First-principles data

Formula	Symmetry	Case	Functional	Remark	Result	measured
intermetallic CoFe	P3m1	Ni_Co (site 2 of 3), 16.7% Ni substitution	BLYP	-	density of states within about 0.4 eV of the Fermi level 1.318 states/eV per atom; spin polarisation near the Fermi level -18.24 %; net spin moment of the cell 21.51 μB; largest spin moment on one atom 2.347 μB	-
intermetallic Li2In5Ag	I4/mmm	-	PBEsol	-	volume 20.8 Å³/atom	-
Ta2O5	-	(010) film, about 13 Å thick, with S for the outermost O	PBE	-	density of states within about 0.2 eV of the Fermi level 0.303 states/eV per atom	-
CdZnS2 (cadmium zinc sulfide)	P3m1	(11-20) facet, slab thickness = 4.0 Å	GLLB-SC	-	theoretical smallest direct gap 4.647 eV	-
B2 MnPd	Pm-3m	(110) surface, 4.3 Å film	PBEsol	not the ground state	surface energy 1.56 J/m2	-
Ni2TlSe2	I4/mmm	(101) surface, 3.7 Å film	r²SCAN	-	theoretical band gap 0.00 eV	bulk Ni2TlSe2 (I4/mmm): band gap = 0 eV (a metal, no gap)
(010)-oriented GeSnO4 surface	Cmmm	slab thickness = 13.3 Å	HSE06@PBE	-	ionization potential 8.78 eV	-
RbLuSe2 (rubidium lutetium selenide)	R-3m	(11-20) facet, slab thickness = 4.2 Å	PBE+D3(BJ)	-	surface energy 0.52 J/m2	-
Mo5B2Si	Fmmm	Ga substituting for Si, 1 in 4	LDA	doubtful: it includes the strain energy of another functional's geometry	substitution energy 0.84 eV	-
ZrTiSi2 (zirconium titanium silicide)	Pmn2_1	Ge_Si (next to 2 Si, 4 Ti and 3 Zr), 6.25% Ge substitution	PBEsol	-	lattice constant a 3.707 Å; lattice constant b 6.707 Å; lattice constant c 5.147 Å; mean distance from the doped site to its 9 nearest neighbours 2.665 Å; change in volume per atom 0.427 %	-
(010)-oriented intermetallic MgAl5 surface	C2/m	slab thickness = 8.8 Å	PBE+D3	-	density of states within about 0.2 eV of the Fermi level 0.439 states/eV per atom	-
(100)-oriented intermetallic TiAu2 surface	I4/mmm	slab thickness = 8.5 Å	PBEsol	-	surface energy 2.04 J/m2	-